Computed values

| formula | symmetry | case | functional | remark | result | lab value |
|---|---|---|---|---|---|---|
| β-B2Mo | No. 166 | - | GGA-PBEsol | - | logarithmic mean energy of the phonons that couple 37.1 meV; London penetration depth without defects 37 nm; coherence length without defects 1858 nm; product of λ and the phonons' mean square energy 872 meV²; thermodynamic critical field at 0 K 4 mT | - |
| O49Sr19V12 | No. 143 | element: O | r²SCAN | - | mean screening shift of O 1s 1.55 eV | - |
| zircon-type ScPO4 | I41/amd | - | r2SCAN+rVV10 | - | volume 10.4 Å³ per atom | volume = 10.43 Å³/atom (diffraction) |
| half-Heusler BiCuMg | - | - | GGA-PBEsol | - | phonon-limited resistivity at 300 K along the best direction, with spin-orbit coupling 17.46 μΩ cm; ratio of the highest to the lowest resistivity by direction, with spin-orbit coupling 1; phonon-limited resistivity at 77 K by Ziman's formula, with spin-orbit coupling 3.43 μΩ cm; rise of the phonon-limited resistivity with temperature at 300 K, with spin-orbit coupling 0.35 % per K; Drude lifetime of the electrons at 300 K, with spin-orbit coupling 24.8 fs; plasma energy in PBEsol, with spin-orbit coupling 3.36 eV | - |
| Zn2Al3Sb3Se2 | C2 | - | HSE | - | calculated least direct gap 1.95 eV; density 4.55 g/cm³; energy above competing phases 35 meV/atom | - |
| Cu2LiP2Sc | No. 164 | - | r²SCAN | - | density 4.75 g/cm³; energy above competing phases -4 meV/atom; cohesive energy 4.18 eV/atom; states at Fermi level 0.07 per eV per atom | - |
| GeNb2Ti | No. 131 | - | r²SCAN | - | volume 16.7 Å³ per atom | - |
| BaP2Zn2 | No. 164 | - | r²SCAN | - | energy of formation -0.80 eV per atom | - |
| CaZrF6 | P21/m | - | r²SCAN | - | electronic permittivity 2.52; lowest optical vibration at Γ 120 cm⁻¹; highest vibration at Γ, with the longitudinal shift 629 cm⁻¹; mean frequency of the polar vibrations 211 cm⁻¹ | - |
| Ba2O6TiZr | No. 38 | - | r²SCAN | - | net moment 0.00 μB per atom | - |
| CLa3Y2 | No. 194 | - | GGA-PBEsol | - | volume 28.1 Å³ per atom | - |
| Ce3Te4 | I-43d | - | r²SCAN | - | volume 32.4 Å³ per atom | - |
| AlCuLi | No. 62 | - | DFT-LDA | - | net moment 0.00 μB per atom | - |
| AcSn2Tc4 | No. 65 | - | PBEsol with the coupling to phonons | - | Sommerfeld coefficient γ 9.99 mJ/(mol K²) | - |
| Ca8F12O40Si19 | No. 1 | - | r²SCAN | - | density 2.62 g/cm³; energy above competing phases 49 meV/atom; cohesive energy 6.19 eV/atom | - |
| Li2BeSiTe4 | I-4 | start: r²SCAN | G0W0 from r2SCAN | - | least direct gap by G0W0 from r2SCAN 3.21 eV; excess of the least direct gap over the band gap by G0W0 from r2SCAN 0.47 eV | - |
| CdCo2O4 | Fd-3m | - | r2SCAN+U | - | energy of formation -1.25 eV per atom | - |
| AlCu3Sn | No. 187 | - | GGA-PBEsol | - | volume 14.9 Å³ per atom | - |
| As3CuLi2Sm2 | No. 186 | - | r²SCAN | 4f levels left out | calculated band gap 0.05 eV | - |
| cementite-type CCr3 | - | - | r²SCAN | - | energy of formation 0.11 eV per atom | - |
| HNaPd | No. 187 | - | phonons alone in PBEsol, at 300 K | - | mean free path of electrons at 300 K 22.4 nm | - |
| InMg2 | No. 139 | wavelength: 633, thickness: 10 | GGA-PBEsol | - | yellowness b* 0.00; chroma C* 0.00; share of sunlight that a flat surface absorbs 11 %; transmittance of daylight through a film 10 nm thick 20 %; width of the hyperbolic range of photon energy 0.00 eV; contrast of the reflectance between polarisations at 633 nm 6 points | - |
| InLaO3 | No. 161 | - | HSE | - | energy of formation -2.57 eV per atom | - |
| Cs4SnSiP4 | C2 | - | r2SCAN+rVV10 | - | energy of formation -0.42 eV per atom | - |
| Rb4Ta3SbO12 | R3m | - | r²SCAN | - | hydrostatic piezoelectric coefficient 25.5 pC/N; least principal strain coefficient in a field along the polar axis 7.7 pC/N; largest piezoelectric shear coefficient 77.9 pC/N; largest coupling of a shear thickness vibration 43.3 % | - |
| Tl5S2I | I4/mcm | - | r²SCAN | - | volume 32.0 Å³ per atom | - |
| Se2W | No. 194 | - | HSE06+D3 | - | net moment 0.00 μB per atom | - |
| Cl3Ga5Te6 | No. 6 | - | r2SCAN+rVV10 | - | density-of-states mass of the electrons 1.05 mₑ; electron mass in the lightest direction 0.19 mₑ; electron mass in the heaviest direction 5.70 mₑ; electrons' distance to the next band at their edge 0.19 eV; density-of-states mass of the holes 2.87 mₑ; hole mass in the lightest direction 0.26 mₑ | - |
| AsGaO8P2 | No. 5 | - | r²SCAN | - | calculated band gap 4.77 eV | - |
| Ge2YZn2 | No. 164 | - | r²SCAN | - | energy of formation -0.43 eV per atom | - |
| CaMgP2Se6 | R3 | - | r²SCAN | - | electronic permittivity 5.71 | - |
| Cu5NiSi6Y6 | No. 189 | - | GGA-PBEsol | - | energy of formation -0.75 eV per atom | - |